First-principles data

formula  symmetry  case  method  V/N [Å³/atom]  lab value
SnGePb4  P-3m1  at 1 GPa  PET-OMAD-S (machine-learned potential)  35.8  -
InSbSeTe2  No. 160  P = 4 GPa  PET-OMAD-S+D3(BJ) (machine-learned potential)  25.4  -
Au2Cu2In3Sn  No. 25  -  PBEsol  19.1  -
Cs2F6Pb  No. 225  -  r2SCAN  21.9  -
Mo2Ru3W3  No. 6  P = 10 GPa  PBEsol  14.4  -
N4TiWZr2  No. 12  -  r2SCAN  10.9  -
FeGaPt2  No. 123  -  PBEsol  14.0  -
γ-tungsten oxide (O49W18)  -  under biaxial strain of +1.5% in the (001) plane  PET-MAD-S 1.6 (machine-learned potential)  13.4  unstrained O49W18 (P2/m): volume 13.16 Å³/atom (diffraction)